Simulation summary

compound; symmetry; case; functional; remark; result; experiment
Al2As3Ga; I-4m2; +2% (001) biaxial strain, out-of-plane dimension fixed; HSE06@PBE; -; theoretical E_gap 1.43 eV; -
Mg2O3Zn; P-3m1; biaxially strained by +1% in the (0001) plane; DFT-PBEsol; -; "lowest ω_opt(Γ) (< 0 if imaginary) 109.1 1/cm; average high-frequency dielectric constant 3.521; direction-averaged n(0) 1.877; signed birefringence (nε − nω) -0.005"; -
ScIn2BN4; P3m1; -; DFT (LDA); -; theoretical minimum direct energy gap 0.840 eV; -
BiScO3; R-3c; -; PET-OMat-S (machine-learned potential); -; average volume per atom 13.4 Å³ per atom; BiScO3 (C2): volume = 13.73 Å³/atom (diffraction)
C2N2Ti3V; Cm; -; PET-MAD-S 1.6 (machine-learned potential); without LO-TO splitting; ω_max(Γ) 685 1/cm; -
CuLi2S2; I-4; -; PBE+D3(BJ); doubtful: it includes the strain energy of another functional's geometry; enthalpy of formation -0.84 eV/atom; -
CeCuSn; P63mc; -; DFT-PBEsol; -; "degree of spin polarisation around EF 82.72 %; highest spin magnetic moment among all atomic sites 0.742 μB"; -
FeMnPt2; I-4m2; -1% strain applied along the [001] axis; LDA (VWN); -; net spin moment 0.12 Bohr magnetons per atom; -
Al3P2As; P3m1; +2.4% biaxial strain in the (0001) plane; SevenNet-0 (machine-learned potential); -; average volume per atom 22.3 Å³ per atom; -
Ti2HfCN2; P3m1; +3% uniaxial strain along [0001]; PET-OMAD-S (machine-learned potential); -; average volume per atom 10.4 Å³ per atom; -
MnFe3; C2/m; +4.5% uniaxial strain along [001], other dimensions held; RPBE; -; net spin moment 0.00 Bohr magnetons per atom; -
TiV2; Fd-3m; +1.5% strain applied along the [111] axis; DFT-PBEsol; -; average volume per atom 14.4 Å³ per atom; -